DFT results

Compound	Symmetry	Theory	Result	experiment
Fe2F5	C2	r²SCAN+U	volume 13.0 Å³ per atom	-
MnPdAs	No. 129	GGA-PBE	volume 16.3 Å³ per atom	-
Li2WO4	No. 227	r²SCAN	volume 10.8 Å³ per atom	Li2WO4 (C2/c): volume 10.36 Å³/atom (diffraction)
T2-MgAl2C2	No. 164	r²SCAN	net moment 0.00 μB per atom	-
CsMnF4	P4/n	r²SCAN	volume 16.7 Å³ per atom	volume 17.45 Å³/atom (293 K, diffraction)
La2Cu2Pb	No. 127	GGA-PBE	density 8.09 g/cm³; energy above competing phases 37 meV/atom; cohesive energy 4.05 eV/atom; states at Fermi level 0.68 per eV per atom	-
RbLi3TiO4	No. 2	HSE	calculated least direct gap 5.74 eV	-
ordered KTe0.5Se1.5	No. 147	r²SCAN+rVV10	net moment 0.00 μB per atom	-